First-principles data

LiLaV2O7 (space group I-4m2), uniaxially strained by +1% along [110] by r²SCAN => volume per atom 11.7 Å³/atom
Sr2Mn2O5 (space group P4/mmm), spins alternating (100) planes by LDA => volume per atom 11.6 Å³/atom; vs experiment: Sr2Mn2O5 (Pbam): volume 12.58 Å³/atom (diffraction)
InP by SevenNet-l3i5 (machine-learned potential) => volume per atom 26.4 Å³/atom; vs experiment: volume 25.41 Å³/atom (diffraction)
InScO3 (space group C2/m), P = 5 GPa by GGA-PBEsol => volume per atom 12.2 Å³/atom
Hf5S6Se4 (space group Cm) by SevenNet-0+D3(BJ) (machine-learned potential) => volume per atom 22.4 Å³/atom
Pb2SSe (space group P4/mmm) by GGA-PBE => volume per atom 28.6 Å³/atom
Sn2GeSiO8 (space group Cmmm), uniaxially strained by -3% along [010] by GGA-PBEsol => volume per atom 10.1 Å³/atom
Mg2AgSn2 (space group I41/amd), +1.5% biaxial strain in the (100) plane by SevenNet-l3i5 (machine-learned potential) => volume per atom 24.2 Å³/atom